Computed values

Formula & Space group & Case & Theory & Remark & Calculated electronic band gap [eV] & expt. \\
\hline
zircon-type ZrSiO$_4$ & - & - & PBE0 & - & 7.3 & band gap 6.5 eV (body-centred tetragonal, approximate) \\
CdSbP & P4122 & - & HSE06 hybrid DFT & - & 0.8 & - \\
Ge1 Se2 & No. 72 & - & HSE06 hybrid DFT & - & 1.9 & Ge1 Se2 (amorphous): optical gap 2.18 eV (298 K, Tauc gap) \\
Ru5 Sb1 Ti5 & No. 156 & - & r²SCAN+rVV10 & - & 0.0 & - \\
Ge1 Sb1 Te4 Y1 & No. 11 & - & HSE06 hybrid DFT & - & 0.9 & - \\
linnaeite (Co$_3$S$_4$) & - & - & r2SCAN meta-GGA & - & 0.5 & - \\
K2Ba6Cd7Sn9Ge30 & R3 & - & HSE06 hybrid DFT & - & 0.6 & - \\
As2 Ga2 Ge1 Se2 Si2 & No. 5 & - & r²SCANh & - & 1.9 & - \\
CaCdS2 & P3m1 & - & HSE06 hybrid DFT & - & 2.6 & - \\
Ge2Se & Cmmm & - & HSE06 hybrid DFT & - & 0.2 & - \\
Al3 N5 Zn1 Zr1 & No. 186 & - & DD-RSH-CAM with spin-orbit coupling & - & 3.5 & - \\
LaSc7O12 & R3 & no spin & r²SCAN+U & - & 4.5 & - \\
As5 Si7 & No. 10 & - & HSE06 hybrid DFT & - & 1.8 & - \\
Ba1 Br3 Cl11 W6 & No. 146 & - & HSE06 hybrid DFT & - & 4.4 & - \\
F5 Ho1 K2 & No. 62 & - & r²SCAN0 & 4f levels left out & 10.5 & - \\
As2 Ca1 Ga1 O2 Y1 Zn1 & No. 160 & - & TASK & - & 1.2 & - \\
Ge2 N2 O1 & No. 38 & - & HSE06 hybrid DFT & - & 4.2 & - \\
Ba13 Ge1 O14 & No. 11 & - & r2SCAN meta-GGA & - & 0.5 & - \\
As1 Se1 Ta1 & No. 71 & - & HSE06 hybrid DFT & - & 0.0 & - \\
ZnTi3O7 & Cc & - & HSE06 hybrid DFT & - & 4.0 & - \\
Mo3 O14 V2 & No. 5 & - & DD-r²SCANH with spin-orbit coupling & - & 4.6 & - \\
La2 O9 Se3 & No. 2 & - & HSE06 hybrid DFT & - & 5.1 & - \\
Cl1 Ga1 O1 & No. 61 & - & HSE06 hybrid DFT & - & 4.3 & - \\
B22 P3 S4 & No. 166 & - & HSE06 hybrid DFT & - & 3.8 & - \\
Ba1 Li2 Se4 Si1 & No. 121 & - & r²SCAN+rVV10 & - & 2.3 & band gap 2.47 eV (tetragonal) \\
Ir2 Si3 Te3 & No. 148 & - & r²SCAN+rVV10 & - & 1.1 & - \\
Sr4La4Al6WSiO24 & P4mm & - & HSE06 hybrid DFT & - & 3.7 & - \\
As4 Cd1 & No. 92 & - & HSE06 hybrid DFT & - & 0.9 & - \\
ReO3 & P6/mmm & - & r2SCAN meta-GGA & - & 0.0 & ReO3 (Pm-3m): band gap 0 eV (a metal, no gap) \\
Ac1 Nb1 O6 Zr1 & No. 149 & - & PBE0 & - & 6.2 & - \\
Ba1 Mn1 O3 & No. 62 & - & HSE06 hybrid DFT & - & 4.1 & - \\
Sm6MoO12 & R-3 & - & r2SCAN meta-GGA & 4f levels left out & 2.5 & - \\